- wurtzite GaSb: DFT-LDA volume 28 Å³ per atom
- cubic CaSi2 (#213): WC volume 21 Å³ per atom [observed: CaSi2 (P-3m1): volume = 22.25 Å³/atom (diffraction)]
- hexagonal Ho9Cr4Pd (#194): GGA-PBE volume 24 Å³ per atom
- trigonal TiO2 (#152): GGA-PBEsol volume 20 Å³ per atom [observed: TiO2 (P42/mnm): volume = 10.38 Å³/atom (diffraction)]
- orthorhombic V2AlO4 (#74): r²SCAN volume 10 Å³ per atom [observed: V2AlO4 (Fd-3m): volume = 9.82 Å³/atom (diffraction)]
- t-Te, uniaxial strain ε = -1.5% along [11-20]: MACE-MPA-0+D3(BJ) (machine-learned potential) (remark: doubtful: it relaxed to a cell whose proportions differ from the given one's by over 8%) volume 31 Å³ per atom [observed: unstrained Te (P3121): volume = 33.94 Å³/atom (diffraction)]
- trigonal MgCdSSe (#156): r²SCAN volume 26 Å³ per atom
- orthorhombic AlGaAs2 (#31): PET-MAD-S 1.6 (machine-learned potential) volume 23 Å³ per atom